Calculated properties

Within LDA, Cl4In2RbTl (P2/m, no. 10) (under biaxial strain of +2.4% in the (010) plane) is found to have a strain energy of 3.509 meV/atom and a mean in-plane stress σ_∥ (positive = tensile) of 0.755 GPa.
Se4TiZr (P2/m, no. 10) (-3% uniaxial deformation along [010], cell otherwise fixed) was studied in rVV10, where its N(E) within ~0.2 eV of E_F equals 0.225 states/eV per atom, its strain energy equals 7.454 meV/atom and its uniaxial tensile stress (negative in compression) equals -3.348 GPa.
Within r2SCAN+D3(BJ)-ATM+SOC, AgCuFrPo2 (I-4m2, no. 119) is found to have a N(E) within ~0.2 eV of E_F of 0.392 states/eV per atom.
Within SevenNet-l3i5 (machine-learned potential), Al2O8PTa (Cmmm, no. 65) is found to have an average volume per atom of 9.4 Å³ per atom.
PbSiO3 (Pm-3m) (-4.5% biaxial strain in the (001) plane) was studied in r2SCAN, where its average volume per atom equals 9.9 Å³ per atom. As measured, unstrained PbSiO3 (P2/c) has a volume of 14.93 Å³/atom (diffraction).
Sc2SeS (P63/mmc) was studied in PBEsol, where its average volume per atom equals 18.2 Å³ per atom.
CdCu4O6Zn (Pmm2, no. 25) was studied in rMS-RPBEl, where its N(E) within ~0.4 eV of E_F equals 0.324 states/eV per atom.
CdLi4N2 (R-3m, no. 166) was studied in SevenNet-0 (machine-learned potential), where its lowest optical phonon frequency at Γ (imaginary shown as negative) equals 145.5 cm^-1.
Within WC, Cu3Li (Pm-3m, no. 221) (shear strain of +1.2% between the [110] and [001] directions) is found to have a N(E) within ~0.2 eV of E_F of 0.347 states/eV per atom.
Within DD-RSH-CAM, AgCd2AlTe4 (I-42m) (+3% biaxial strain in the (001) plane) is found to have a calculated energy gap of 1.84 eV.
Within HSE06+D3(BJ), AlBr2Cl (P1, no. 1) is found to have an E_f of -1.54 eV/atom.
Within r2SCAN-L, TiZn3Zr4 (P4/mmm, no. 123) (remark: doubtful: it relaxed to a cell whose proportions differ from the given one's by over 8%) is found to have an E_f of -0.20 eV/atom.
Ca2PtH4 (I4/mmm) was studied in r2SCAN, where its CBM effective mass equals 0.18 m_0.
Cu2Ge (Fm-3m, no. 225) was studied in r2SCAN, where its N(E) within ~0.2 eV of E_F equals 0.369 states/eV per atom and its mean carrier speed at the Fermi energy equals 10.73 10⁵ m/s.
Hg2Br3I (Cm) (at 0.5 GPa) was studied in DD-r2SCANH, where its calculated energy gap equals 3.72 eV.
Hg6MgS2Se5 (R3m, no. 160) was studied in MACE-MPA-0+D3(BJ) (machine-learned potential) (remark: without LO-TO splitting), where its maximum zone-center phonon frequency (no LO-TO splitting) equals 290 cm^-1.
In3GaTe2Se2 (R3m) (+2.25% shear strain between [1-100] and [11-20]) was studied in PET-MAD-S 1.6+D3(BJ) (machine-learned potential), where its lowest optical phonon frequency at Γ (imaginary shown as negative) equals 18.72 cm^-1.
NNi3Sn (Pm-3m, no. 221) (under biaxial strain of +3% in the (111) plane) was studied in PBEsol, where its calculated energy gap equals 0.00 eV.
Within r2SCAN, LuPO4 (P4/nbm) is found to have an average volume per atom of 10.4 Å³ per atom. Experiment gives LuPO4 (I41/amd) a volume of 11.40 Å³/atom (diffraction).
CuHfNbTi (P4mm, no. 99) (lattice parameters set to HfTiNbAu values) was studied in vdW-DF3-opt1, where its N(E) within ~0.2 eV of E_F equals 1.242 states/eV per atom and its mean carrier speed at the Fermi energy equals 3.064 10⁵ m/s.
Within HSE06, Al2Co3Si (P4/mmm, no. 123) is found to have an average volume per atom of 11.1 Å³ per atom.
Within HSE06+D3(BJ), MoS6W2 (Cm, no. 8) is found to have a calculated min. direct gap of 2.014 eV.
Within PBEsol, Sc5Te (P4/mmm, no. 123) is found to have an average volume per atom of 23.0 Å³ per atom.
Ba4Sn2SeS7 (P1) was studied in HSE06 (remark: doubtful: the cells may differ in a second way, such as a distortion that only some of them made, so their differences needn't come from the stated change), where its calculated energy gap equals 3.12 eV.